With PBEsol, we obtain for AgCsMgSe2 in P-4m2 (remark: doubtful) a hole conductivity effective mass (directional harmonic mean) of 1.530 m0.
With PBE+rVV10L, we obtain for a two-dimensional (2D) nanosheet of SnTe4Zr (+3% in-plane biaxial strain) a theoretical bandgap energy of 0.00 eV.
With SevenNet-l3i5 (machine-learned potential), we obtain for lanthanum scandate in P3m1 (remark: doubtful: the cell is unstable against strain in DFT) a C11 of 162.5 GPa, a C12 of 129.4 GPa, a C13 of 56.47 GPa, a C33 of 100.3 GPa and a C44 of 48.13 GPa.
Calculations on a two-dimensional (2D) nanosheet of phosphorus (+1.6% in-plane biaxial strain) with MS2 (remark: without LO-TO splitting) yield a top zone-centre optical mode of 484 cm-1.
Calculations on As2P2Zn4Zr in P4/mmm (+1% (001) biaxial strain) with SevenNet-l3i5 (machine-learned potential) yield a cell volume per atom of 20.3 Å^3/atom.
Calculations on ordered CoGe0.25Si0.75 in P2_1 with SCAN (remark: doubtful: it includes the strain energy of another functional's geometry) yield a formation energy of -0.38 eV per atom.
Calculations on Y2Zn17 in R-3m (-1.2% strain applied along the [0001] axis) with PBEsol yield a lattice parameter a of 8.833 Å, a length of lattice vector c of 12.73 Å, a D_calc of 7.469 g/cm³, an average nearest-neighbor distance of 2.567 Å, a minimum distance from Y to its nearest neighbors of 3.010 Å and a largest Y–ligand distance in the first coordination shell of 3.359 Å. When unstrained Y2Zn17 (R-3m) is measured, a = 8.972, c = 13.141 Å (diffraction).
Calculations on a two-dimensional (2D) nanosheet of bismuth telluride with HSE03 yield a theoretical bandgap energy of 1.32 eV.
With r2SCAN, we obtain for ordered Hf0.5Zr0.5O2 in I4_1/a (+2% (001) biaxial strain) a total energy per atom referenced to zero strain of 15.54 meV per atom and a half-trace of the in-plane stress tensor (compression negative) of 11.26 GPa.
With PBE, we obtain for chromium vanadate in P-42_1m (+1.2% (100) biaxial strain) a total magnetic moment per atom of 0.50 μ_B/atom.
Calculations on Cd2B2O5 in P-1 (+1.5% biaxial strain in the (010) plane, other dimensions held) with PET-OMAD-S (machine-learned potential) yield a total energy per atom referenced to zero strain of 4.052 meV per atom and a half-trace of the in-plane stress tensor (compression negative) of 3.578 GPa.
With optB88-vdW, we obtain for MoN2V in P-6m2 a cell volume per atom of 9.4 Å^3/atom.
With PET-OMAD-S (machine-learned potential), we obtain for AgInCuSn in Pm (-1% uniaxial strain along [001]) a total energy per atom referenced to zero strain of 0.170 meV per atom and a tension-positive uniaxial stress of -0.284 GPa.
With LDA, we obtain for N7TiZr6 in R-3m (+1% (0001) biaxial strain) a relative change in the (0001) interplanar spacing of -0.871 %.
Calculations on CLYC (CLYC) (+1% strain applied along the [110] axis) with PBEsol (remark: doubtful) yield a hole conductivity effective mass (directional harmonic mean) of 1.507 m0.
With PBE, we obtain for Fe4PdRu in Cmme (biaxially strained by +2.4% in the (001) plane, cell otherwise fixed) a DOS within ~0.4 eV of EF of 0.993 states/eV per atom, a spin polarization around the Fermi energy of -18.72 %, a maximum local spin moment of 2.811 Bohr magnetons and a half-trace of the in-plane stress tensor (compression negative) of 8.718 GPa.